Simulation summary

formula, space group, case, theory, result, observed
rutile-type cobalt fluoride, -, -, B3LYP, c33 197 GPa; c44 38.7 GPa; c66 83.1 GPa, -
α-SnS, Pnma, -, PBE0, volume per atom 25 Å³ per atom, volume 24.31 Å³/atom (diffraction)
scheelite-type zirconium germanate, -, -, PBE+D3, formation enthalpy -2.6 eV atom⁻¹, -
Li3Al2 intermetallic, "R-3m, No. 166", -, r2SCANh, formation enthalpy -0.2 eV atom⁻¹, -
ceria (cerium dioxide), "Fm-3m, No. 225", -, LAK, unit cell dimension a 5.495 Å, "a = 5.412 Å (fluorite, powder)"
bis-boronic acid (H4B2O4), "P2_1/c, No. 14", -, PBE0, computed band-gap energy 7.2 eV, -
vysotskite (palladium(II) sulfide), "P4_2/m, No. 84", -, revPBE, unit cell dimension a 6.558 Å; c 6.708 Å, "a = 6.429, c = 6.611 Å (tetragonal, single crystal, X-ray diffraction)"
dicobalt silicide (Co2Si), "Pnma, No. 62", -, PBE0, volume per atom 11 Å³ per atom, volume 10.89 Å³/atom (diffraction)
ErBiW2O9, Pnma, -, vdW-DF-cx, volume per atom 14 Å³ per atom, "volume 13.79 Å³/atom (293 K, diffraction)"
SrCu2O2, I41/amd, -, MS2, volume per atom 15 Å³ per atom, -
cesium silver fluoride (Cs2AgF4), "Cmce, No. 64", -, DFT (PBEsol), volume per atom 21 Å³ per atom, Cs2AgF4 (I4/mmm): volume 21.27 Å³/atom (diffraction)
cesium mercury sulfide (Cs2Hg3S4), "Ibam, No. 72", -, DFT (PBEsol), formation enthalpy -0.6 eV atom⁻¹, -
chlorargyrite (silver(I) chloride), -, structure from r2SCAN relaxation, PBE0, computed band-gap energy 3.1 eV, band gap 3.3 eV (approximate)
AlB2-type zirconium diboride, -, -, DFT (PBE), c 3.542 Å, "a = 3.168, c = 3.528 Å (AlB2 type)"
In2BP3O12, "P6_3/m, No. 176", structure from r2SCAN relaxation, DD-r2SCANH with spin-orbit coupling, computed direct band gap 8.37 eV, -
K2EuGeSe5, "P2_1/c, No. 14", -, r2SCAN meta-GGA, binding energy per atom relative to free atoms 3.47 eV atom⁻¹, -